Simulation summary

PET-OMat-S+D3(BJ) (machine-learned potential) predicts that Ga2TeS [P-6m2] has a bulk modulus of 27 GPa.
PBEsol predicts that Zn2Al3(001) [Immm] (film 14.1 angstroms in thickness) has a mean distance to the nearest neighbour of 2.749 Å, a distance between the film's outermost nuclei of 12.52 Å and a shortest distance between two atoms of 2.726 Å.
revTPSS gives InAlPSb(11-20) [R3m] (film 8.5 angstroms in thickness) (remark: doubtful: it includes the strain energy of another functional's geometry) a surface energy of 0.5 J/m².
PBE gives AgHF2 [R-3m] (remark: doubtful: it includes the strain energy of another functional's geometry) a formation energy of -1.3 eV per atom.
PBE gives NbMoW [P-3m1] a density of 12.48 g/cm³, a mean distance to the nearest neighbour of 2.774 Å, a lattice constant a of 4.536 Å, a lattice constant c of 5.567 Å, a mean distance from Mo to its 8 nearest neighbours of 2.778 Å and a mean distance from W to its 8 nearest neighbours of 2.778 Å.
r²SCAN+D3(BJ) gives nitrogen incorporated on the oxygen sublattice (site 3 of 4) in K6Si2O7 [P21/c] (substitution level 1/14) a net spin moment of the cell of 1 μB and a largest spin moment on one atom of 0.522 μB.
rev-vdW-DF2 predicts that a neutral vacancy on the titanium sublattice (next to 6 C) in Ti2CN [R-3m] (32-atom supercell, referenced to the pure elements) (remark: doubtful: it includes the strain energy of another functional's geometry) has a formation energy of 7.9 eV.
PBEsol predicts that TaNbN2(10-10) [P-3m1] (film 5.1 angstroms in thickness) has a density of states within about 0.2 eV of the Fermi level of 0.627 states/eV per atom.
r²SCAN+D4 gives a (001) thin film of KI (~10 Å thick) an ionization energy of 6.0 eV.
PBEsol predicts that ZrGeO4(010) [Cmmm] (film 6.7 angstroms in thickness) has a mean distance to the nearest neighbour of 1.912 Å, a distance between the film's outermost nuclei of 6.125 Å and a shortest distance between two atoms of 1.840 Å.
HSE06+D4 gives an ultrathin sheet of LuInAsCl (remark: doubtful) an electron affinity of 2.8 eV.
LAK gives the (11-20) surface of InAlN2 [R3m] (8.3 Å film) (remark: doubtful: it includes the strain energy of another functional's geometry) a surface energy of 1.5 J/m².
PBEsol predicts that Pb3S2Se [I4/mmm] has a shear modulus (Hill average) of 31.89 GPa, a Young's modulus (Hill average) of 80.92 GPa, an elastic constant C11 of 99.34 GPa, an elastic constant C12 of 61.13 GPa and an elastic constant C13 of 14.45 GPa.
PBEsol predicts that vanadium incorporated on the molybdenum sublattice in wolframite-type MnMoO4 (substitution level 1/4) has a substitution energy of -1.1 eV.
SevenNet-l3i5 (machine-learned potential) predicts that K2BiSbO6 [P4/mmm] has a volume of 14 Å³ per atom.
r²SCAN+D4 predicts that La2AgCuSe4 [Pma2] has a hole mass (harmonic mean over directions) of 0.843 m_e.
PBEsol gives TiNbGe4(110) [F222] (film 6.5 angstroms in thickness) a density of states within about 0.2 eV of the Fermi level of 0.520 states/eV per atom.
PBEsol gives Hg substituting for Al in Cu2GaAlO4 [P-3m1] (1 in 4) a net spin moment of the cell of 1.003 μB and a largest spin moment on one atom of 0.119 μB.
PET-OMAD-S (machine-learned potential) gives the (100) surface of SrSnP [P4/nmm] (8.6 Å film) a surface energy of 0.7 J/m².
SevenNet-0 (machine-learned potential) predicts that the (111) surface of alpha-Sn [Fd-3m] (11.5 Å film, hydrogen-capped) has a surface energy relative to the bulk and H2 molecules of 0.297 J/m².
r2SCAN gives Sb4SeTe5 [Cm] (remark: doubtful: the gap is so narrow that the bands may be crossed or inverted) a theoretical smallest direct gap of 0.085 eV.
PBE predicts that Nb2Se3 [P21/m] has a formation energy of -0.9 eV per atom.
optB88-vdW predicts that TiNbO4(100) [Cmmm] (film 13.4 angstroms in thickness) has a work function of 5.1 eV.
HSE06@PBE predicts that the (11-20) surface of Al2PSb [P3m1] (18.4 Å film) has a theoretical smallest direct gap of 1.425 eV.
r2SCAN gives a neutral vacancy on the bismuth sublattice in rhombohedral BiFeO3 [R3c] (30-atom supercell, referenced to the pure elements) (remark: doubtful: it includes the strain energy of another functional's geometry) a formation energy of 5.7 eV.
HSE06 predicts that Pb3Sn2SSe4(11-20) [R3m] (film 6.4 angstroms in thickness) has a theoretical band gap of 0.9 eV.
rVV10 predicts that SnGeSbGaTe5 [P3m1] has a formation energy of -0.2 eV per atom.
HSE06@PBE predicts that K2PdC2(11-20) [P-3m1] (film 7.8 angstroms in thickness) has a theoretical band gap of 1.9 eV. As measured, K2PdC2 (P-3m1) has an optical gap of 2.55 eV (at the absorption edge's inflection point, at an unstated temperature, by diffuse reflectance, on a powder).
r2SCAN predicts that orthorhombic Ca2Ge(010) (film 7.2 angstroms in thickness) has a surface energy of 0.9 J/m².
PBE predicts that L12 Fe3Pt has a density of states within about 0.2 eV of the Fermi level of 1.120 states/eV per atom, a mean Fermi velocity of 3.084 10⁵ m/s, a spin polarisation near the Fermi level of -62.64 % and a largest spin moment on one atom of 2.727 μB. In the lab, it shows an ordered moment of 2.7 μB (Cu3Au type, for Fe, 4.2 K, atomically ordered).
BLYP gives Re3MoS5Se3 [Pm] (remark: doubtful: it includes the strain energy of another functional's geometry) a formation energy of -0.3 eV per atom.
AM05 gives a (001) thin film of SrSi2 (thickness ~8 Å, Ge replacing the outermost Si atoms) a density of states within about 0.2 eV of the Fermi level of 0.614 states/eV per atom.